Calculations on Mg2MnCoNi4N2 in I4/mmm with vdW-DF2 (remark: not the ground state) yield a net magnetic moment μ of 0.42 μ_B/atom.

With HSE06, we obtain for the point defect V$_{C}^{0}$ (next to 3 Hf, 2 Nb and 1 Ti) in TiHf$_2$NbC$_4$ in P2/m, #10 (32-atom host supercell, chemical potentials taken from the elemental phases) (remark: doubtful: it includes the strain energy of another functional's geometry) a formation enthalpy of 1.04 eV.

With GGA-PBEsol, we obtain for the point defect V$_{Zr}^{0}$ in ZrTa$_2$Nb$_3$ in P4/mmm, #123 (24-atom host supercell, chemical potentials taken from the elemental phases) a formation enthalpy of 3.13 eV.

Calculations on NiAg$_4$Al$_5$ in Pm, #6 with r²SCAN+rVV10 yield a near-Fermi-level density of states (DOS, window half-width ≈ 0.4 eV) of 0.260 states/eV per atom.

Calculations on Pd$_8$Ag in I4/mmm, #139 with r²SCAN yield a near-Fermi-level density of states (DOS, window half-width ≈ 0.2 eV) of 1.643 states/eV per atom.

With vdW-DF-C09, we obtain for the point defect Hf$_{Ni}$ in trirutile-type NiTa$_2$O$_6$ (on 1 of 4 sublattice sites) a net spin magnetization integrated over the cell of 4 μ_B and a maximum local spin moment of 1.262 μ_B.

With r²SCAN+D3(BJ), we obtain for the point defect V$_{Ga}^{0}$ (site 4 of 8) in Ga$_4$PAs$_3$ in P3m1, #156 (simulation box of 48 atoms) a computed largest E$_g$ near the Fermi energy of 0.875 eV and a computed HOMO-LUMO gap of 0.000 eV. Experimentally, Ga4PAs3 (alloy, F-43m) has a band gap of 1.72 eV (film, photoluminescence).

Calculations on a neutral Y vacancy in YZnIn6 in P4/mmm (32-atom cell, from the pure elements) with MACE-MPA-0 (machine-learned potential) yield a formation enthalpy of 1.85 eV.

With LDA, we obtain for MgHg$_7$S$_2$Te$_6$ in Pm, #6 (remark: doubtful: it includes the strain energy of another functional's geometry) a ΔE$_f$ of -0.26 eV/atom.

With optPBE-vdW, we obtain for BaTiO$_3$(110) surface in C2/c, #15 (film thickness 15.1 Å) an ionisation energy of 5.62 eV.

With vdW-DF-cx, we obtain for CaLaNiCu(010) surface in Amm2, #38 (film thickness 5.9 Å) (remark: doubtful: it includes the strain energy of another functional's geometry) a surface formation energy of 1.36 J/m².

With PET-OMat-S (machine-learned potential), we obtain for V$_2$PdAgS$_4$ in P$\bar{3}$m1, #164 (remark: without LO-TO splitting) a maximum zone-center phonon frequency (no LO-TO splitting) of 488 cm^-1.

Calculations on the point defect Si$_{In}$ (site 3 of 3) in In$_6$GaP$_7$ in Imm2, #44 (on 1 of 12 sublattice sites) with TASK yield a computed largest E$_g$ near the Fermi energy of 1.668 eV and a computed HOMO-LUMO gap of 0.000 eV.

With MACE-MPA-0 (machine-learned potential), we obtain for TiO$_2$(001) surface in Pnma, #62 (film thickness 9.0 Å) (remark: doubtful) a surface formation energy of 0.84 J/m². In the lab, TiO2 (rutile, P42/mnm) shows a mean surface energy of 2.2 J/m² (anhydrous surface).

With r²SCAN, we obtain for the point defect Ga$_{Ge}$ (3-fold site) in Co$_2$Hf$_3$Ge$_4$ in C2/m, #12 (on 1 of 16 sublattice sites) a spin polarization P close to the Fermi level of -8.09 % and a maximum local spin moment of 0.941 μ_B.

With PBEsol+DMFT, we obtain for FePt$_4$Ni$_4$(110) surface in I4/mmm, #139 (film thickness 11.1 Å) a largest screened d-shell local moment in the paramagnetic phase of 2.781 μ_B and a largest instantaneous d-shell moment m$_{inst}$ of 2.958 μ_B.